## LiZn₂BO₄ (space group Pmn2₁)
r2SCAN results
heat of formation: -2.09 eV atom⁻¹

## tetragonal magnesium cobalt hydride
r2SCAN+rVV10 results
mass density: 2.96 g/cc
ΔE vs. competing phases: -64 meV/atom
cohesive energy: 2.85 eV atom⁻¹
observed: density = 2.882 g/cm³

## GaZrTe (space group P3̄m1)
r2SCAN+rVV10 results
heat of formation: -0.80 eV atom⁻¹

## zinc blende ZnSe (space group F4̄3m)
HSE06 results
calculated E_gap: 2.33 eV
observed: band gap = 2.82 eV (zincblende, 0 K)

## Tl₄Mn₃Se₅ (space group Cm)
r2SCAN+rVV10 results
ΔE vs. competing phases: 28 meV/atom
D(EF): 0.00 per eV per atom

## SrTa2O6 (space group P4/mmm), compare: structure
PBE results
DFT-PBE atomic volume: 14.00 Å³ per atom
PBE formation energy: -2.999 eV atom⁻¹
observed: SrTa2O6 (Pnma): volume = 13.12 Å³/atom (diffraction)

## LiMn₂Ge (space group P4/nmm)
r2SCAN results
mean atomic volume: 14.5 Å³ per atom

## Ba2FeCl6 (space group Fm-3m)
PBE results
maximum on-site magnetic moment: 3.38 μB
magnetization: 0.00 T
energy advantage of parallel spin alignment over the best alternative arrangement: -416 meV per magnetic atom

## Na₃CrO₄ (space group I4̄2m), double counting: following, kelvin: 1200
PBEsol+DMFT at 1200 K, paramagnetic results
DMFT gap in the paramagnetic phase: 0.0 eV
mass enhancement m*/m from DFT+DMFT: 1.7
γ_DMFT per f.u.: 57.4 mJ/(mol K²)
largest dynamically screened local magnetic moment along a single axis in the paramagnetic phase (DMFT): 1.0 μB
maximum root-mean-square z component of the instantaneous local moment in DMFT: 1.78 μB

## FeCo₂RhIr₄ (space group I4/mmm)
r2SCAN results
mass density: 16.42 g/cc
ΔE vs. competing phases: 65 meV/atom
cohesive energy: 6.01 eV atom⁻¹
D(EF): 0.85 per eV per atom

## ZnNiF₄ (space group P2₁/c)
r2SCAN results
incompressibility: 137 GPa

## Mg(HSO₄)F (space group Cc)
r2SCAN+rVV10 results
mean atomic volume: 10.7 Å³ per atom